Calculated properties

hcp thulium | PBE+D3 (remark: 4f moments left out) | magnetic moment 0.00 μB/atom [experiment: saturation moment per atom 7.14 μB (low-temperature saturation magnetization)]
cubic nickel disulfide | r²SCAN+D4 (remark: in its own antiferromagnetic order) | magnetic moment 0.00 μB/atom
Ba3NiTa2O9 (barium nickel tantalate) (P-3m1, #164) | r²SCAN+D3 (remark: in its own antiferromagnetic order) | magnetic moment 0.00 μB/atom
CsOs2O6 (Fd-3m) | optB88-vdW | magnetic moment 0.00 μB/atom
L21 Ni2NbAl | RPBE | magnetic moment 0.00 μB/atom
Ni3P (I-4) | rVV10 | magnetic moment 0.00 μB/atom
CeIn3 (Pm-3m, #221) | PBE0 (remark: in its own antiferromagnetic order) | magnetic moment 0.00 μB/atom
perovskite MgNi3C | MS2 | magnetic moment 0.08 μB/atom
LiNiPO4 (Pnma) | rVV10 (remark: in its own antiferromagnetic order) | magnetic moment 0.00 μB/atom
calcite-type VBO3 (R-3c) | PBE+U | magnetic moment 0.40 μB/atom [experiment: saturation moment per atom 0.362 μB (single crystal, static magnetisation)]
chalcopyrite AgFeSe2 | LAK (remark: in its own antiferromagnetic order) | magnetic moment 0.00 μB/atom
hexagonal chromium monohydride | r²SCAN0 (remark: in its own antiferromagnetic order) | magnetic moment 0.00 μB/atom